compound & symmetry & case & method & result & experiment \\
\hline
ScVO4 & P2/c & - & LDA & mean atomic volume 9.7 Å³/atom & ScVO4 (I41/amd): volume = 11.72 Å³/atom (diffraction) \\
Mg6S2Te3Se & P1 & - & PBEsol & E_f -1.07 eV per atom & - \\
Cs3H2F & Immm & +1.5% biaxial strain in the (001) plane & DD-RSH-CAM+SOC & calculated electronic band gap 5.49 eV & - \\
HfTiCN & P-6m2 & - & BLYP & DOS within ~0.2 eV of EF 0.330 states/eV per atom & - \\